Calculated properties

rock-salt BaS (#225), (001) in-plane biaxial strain of +2%
functional: PBE+D3(BJ)
remark: doubtful
electron effective mass: 0.44 m0

T2-MgAl$_{2}$C$_{2}$ (#164)
functional: WC
electron effective mass: 0.35 m0

rock-salt NaCl (Fm-3m)
functional: PBE
electron effective mass: 0.40 m0

tetragonal Ga$_{2}$AlPAs$_{2}$ (#119)
functional: rSCAN
remark: doubtful
electron effective mass: 0.34 m0

rhombohedral MgGeN$_{2}$ (#160)
functional: PBEsol
remark: doubtful: the gap is so narrow that the bands may be inverted
electron effective mass: 0.11 m0

trigonal GaAlBAs$_{3}$ (#156)
functional: PBEsol
remark: doubtful: the gap is so narrow that the bands may be inverted
electron effective mass: 0.09 m0

wurtzite MgS
functional: GLLB-SC
electron effective mass: 0.31 m0

cubic ordered GaAs$_{0.25}$P$_{0.75}$ (#215)
functional: PBEsol
electron effective mass: 0.27 m0

calcite CaCO3 (R-3c)
functional: AM05
electron effective mass: 1.82 m0

rock-salt BaTe (Fm-3m)
functional: LDA
electron effective mass: 0.29 m0

cubic spinel ZnAl$_{2}$S$_{4}$
functional: PBEsol+D3
electron effective mass: 0.41 m0

tetragonal ordered Mg$_{0.5}$Hg$_{0.5}$S (#115)
functional: r2SCAN
electron effective mass: 0.18 m0

tetragonal Ga$_{2}$AlAs$_{3}$ (#119)
functional: GLLB-SC
electron effective mass: 0.08 m0

cuprite (Cu$_{2}$O), under 4 GPa
functional: PBEsol
electron effective mass: 0.95 m0
experimental value: Cu2O (cuprite, Pn-3m) at ambient pressure: electron mass = 0.99 m_e

cubic TiRuAl$_{2}$ (#216)
functional: LDA
electron effective mass: 0.41 m0

2H-SiC (P63mc)
functional: GFN1-xTB (tight binding)
electron effective mass: 0.55 m0
experimental value: SiC (phase not stated): electron mass = 0.6 m_e (mean value)

monoclinic YScTa$_{2}$O$_{8}$ (#3)
functional: LDA
electron effective mass: 2.51 m0

rutile GeO$_{2}$ (#136)
functional: RPBE
electron effective mass: 0.24 m0

rhombohedral ZnSiN$_{2}$ (#166), (0001) in-plane biaxial strain of -1.6%
functional: PBE
electron effective mass: 0.44 m0

zinc-blende ZnSe (F-43m)
functional: PBEsol
electron effective mass: 0.09 m0
experimental value: electron mass = 0.14 m_e (zincblende, 300 K)

trigonal BaAlSiH (#156)
functional: PBEsol
electron effective mass: 0.27 m0

trigonal Al$_{3}$PAs$_{2}$ (#156), (10-10) in-plane biaxial strain of +2%
functional: LDA
electron effective mass: 0.34 m0

half-Heusler HfNiSi
functional: PBEsol
electron effective mass: 0.60 m0

AlBN2 (P3m1), -0.75% uniaxial strain along [1-100]
functional: PBE+D4
remark: doubtful
electron effective mass: 0.50 m0

potassium sodium rhodium fluoride (K₂NaRhF₆) (Fm-3m)
functional: SCAN
electron effective mass: 1.95 m0

GaAl2N3 (I4/mmm), +3% uniaxial strain along [100]
functional: revTPSS
electron effective mass: 0.35 m0

HfSiC2 (R3m)
functional: r2SCAN
remark: doubtful
electron effective mass: 0.69 m0

trigonal CaAl$_{2}$C$_{2}$ (#164)
functional: LAK
electron effective mass: 0.41 m0

ScGaAlN3 (I4mm), +4.5% shear strain between [110] and [001]
functional: PBEsol
remark: doubtful
electron effective mass: 0.24 m0

trigonal YInN$_{2}$ (#156)
functional: PBE
electron effective mass: 0.12 m0

tetragonal ordered In$_{0.5}$Al$_{0.5}$P (#115), +2.4% biaxial strain parallel to (100), zero out-of-plane strain
functional: PBEsol
electron effective mass: 0.13 m0

rock-salt PbSe (Fm-3m), +4.5% uniaxial strain along [001]
functional: PBEsol
remark: doubtful: the gap is so narrow that the bands may be inverted
electron effective mass: 0.11 m0
experimental value: unstrained PbSe (Fm-3m): electron mass = 0.3 m_e (density-of-states)